Computed values

Task: estimate the r2SCAN result for La2Pd4SnSi3 [P-4m2].
Answer: incompressibility 121 GPa

Q: What does r2SCAN give for rhombohedral intermetallic Ca2RhGa3 [R-3m]?
A: The Ca-site Vzz is 0.78 ×10²¹ V/m², the asymmetry parameter η of the Ca EFG tensor is 0.00, the magnitude of CQ(Ca) is 0.771 MHz, the highest nuclear quadrupole resonance frequency of calcium is 0.165 MHz, the Rh-site Vzz is 0.77 ×10²¹ V/m² and the asymmetry parameter η of the Rh EFG tensor is 0.00.

Q: What does r2SCAN give for orthorhombic intermetallic TiTaMo4 [Cmmm]?
A: The stiffness coefficient c11 is 366 GPa, the stiffness coefficient c12 is 144 GPa, the stiffness coefficient c13 is 191 GPa, the stiffness coefficient c22 is 379 GPa, the stiffness coefficient c23 is 142 GPa and the stiffness coefficient c33 is 363 GPa.

Q: What does r2SCAN give for tetragonal intermetallic Sc5RhAl4 [P4/mmm]?
A: The 3d-projected local density of states at the Fermi level per eV per scandium atom is 0.53, the 4d-projected local density of states at the Fermi level per eV per rhodium atom is 0.54 and the 3p-projected local density of states at the Fermi level per eV per aluminum atom is 0.14.

Q: What does r2SCAN+rVV10 give for orthorhombic CuHfRbSeTe2 [Cmcm]?
A: The mean Bader effective charge QB of Rb is 0.79 e, the mean Bader effective charge QB of Cu is 0.26 e, the mean Bader effective charge QB of Hf is 1.93 e, the mean Bader effective charge QB of Te is -0.96 e and the mean Bader effective charge QB of Se is -1.06 e.

Q: What does r2SCAN+rVV10 give for rhombohedral As3La8PS4 [R-3m]?
A: The volume is 27.1 Å3/atom.

Task: estimate the r2SCAN result for tetragonal titanium cobalt silicide (TiCo4Si2) [P42/mnm].
Answer: Ti-site Vzz 2.50 ×10²¹ V/m², asymmetry parameter η of the Ti EFG tensor 0.11, magnitude of CQ(Ti) 14.9 MHz, highest nuclear quadrupole resonance frequency of titanium 3.19 MHz, Co-site Vzz -1.30 ×10²¹ V/m² and asymmetry parameter η of the Co EFG tensor 0.99

Task: estimate the r2SCAN result for rhombohedral lanthanum actinium nitride (LaAcN2) [R-3m].
Answer: mean Bader atomic volume of lanthanum 20.4 Å^3, mean Bader atomic volume of actinium 23.1 Å^3 and mean Bader atomic volume of nitrogen 18.0 Å^3

Q: What does r2SCAN give for tetragonal lanthanum magnesium cobalt boride (La2MgCo5B2) [P4/mbm]?
A: The mean Bader effective charge QB of La is 1.14 e, the mean Bader effective charge QB of Mg is 1.51 e, the mean Bader effective charge QB of Co is -0.52 e and the mean Bader effective charge QB of B is -0.60 e.

Q: What does r2SCAN give for Ba2AgZn3Ga4 [P-4m2]?
A: The volume is 22.4 Å3/atom.

Task: estimate the r2SCAN result for NaBi6O4(AsO4)4 [P-1].
Answer: net spin magnetic moment including spin–orbit interaction 0.98 μB per formula unit

Q: What does r2SCAN give for orthorhombic intermetallic Au5GaAl [Imma]?
A: The volume-normalized absorption cross section of a small nanosphere in water (400–700 nm) is 18 μm²/μm³ and the volume-normalized absorption cross section of a small nanosphere in water (700–1350 nm) is 2.1 μm²/μm³.

Q: What does r2SCAN give for orthorhombic IrPS [Pca21]?
A: The modulus of rigidity is 137 GPa, the Young's modulus is 335 GPa, the Poisson's ratio σ is 0.22, the density ρ is 9.30 g/cc, the hydrostatic bulk modulus is 201 GPa and the elastic anisotropy (universal index) is 0.34.
As measured, IrPS (pyrite type) has a density of 9.4 g/cm³ (298 K, X-ray density).

Task: estimate the r2SCAN+rVV10 result for Ba3Au2Bi2 [C2/m].
Answer: unscreened Drude plasma energy 2.69 eV, minimum unscreened plasma energy over polarizations 1.29 eV, lowest volume plasmon energy Ep 10.04 eV, opaque-surface solar absorptance α_sol 60 %, visible transmittance T_vis at a film thickness of 10 nm 38 % and spectral width of the indefinite-permittivity range 0.41 eV

Q: What does r2SCAN give for monoclinic Cs2GeO3 [P21/c]?
A: The volume is 22.9 Å3/atom.
When Cs2GeO3 (P21/c) is measured, the volume is 22.51 Å³/atom (diffraction).

Q: What does r2SCAN give for orthorhombic intermetallic CeZn2 [Imma]?
A: The reflectance at 450 nm is 53 %, the reflectance at 550 nm is 59 %, the reflectance at 633 nm is 62 % and the reflectance at 650 nm is 62 %.

Q: What does r2SCAN give for trigonal AsCeCuH [P-3m1]?
A: The reflectance at 450 nm is 45 %, the reflectance at 550 nm is 46 %, the reflectance at 633 nm is 47 % and the reflectance at 650 nm is 47 %.

Q: What does r2SCAN give for hexagonal potassium molybdenum sulfide (KMo3S3) [P63/m]?
A: The volume is 21.5 Å3/atom.

Task: estimate the r2SCAN+rVV10 result for triclinic C14H12O4 [P-1].
Answer: mean Bader effective charge QB of C 0.17 e, mean Bader effective charge QB of H 0.21 e and mean Bader effective charge QB of O -1.22 e

Q: What does r2SCAN give for orthorhombic palladium uranium selenide (PdUSe3) [Pnma]?
A: The magnetic moment is 0.40 μB/atom.

Task: estimate the r2SCAN+rVV10 result for trigonal C6FeN6Sn2 [P-3].
Answer: stiffness coefficient c11 58.7 GPa, stiffness coefficient c12 10.0 GPa, stiffness coefficient c13 15.9 GPa, stiffness coefficient c33 24.6 GPa, stiffness coefficient c44 25.4 GPa and stiffness coefficient c14 14.7 GPa

Q: What does r2SCAN+rVV10 give for RbLiNpTe3 [Cmcm]?
A: The volume is 33.9 Å3/atom.

Q: What does r2SCAN+rVV10 give for Ba8Bi5I [I-4]?
A: The per-atom electron population of the occupied I(5p) states is 5.7 and the band center ε_5p − E_VBM of occupied I states is -4.45 eV.

Task: estimate the r2SCAN result for orthorhombic lithium scandium zirconium sulfide (LiScZrS4) [Imma].
Answer: energy separation ΔE to the next valence band 0.00 eV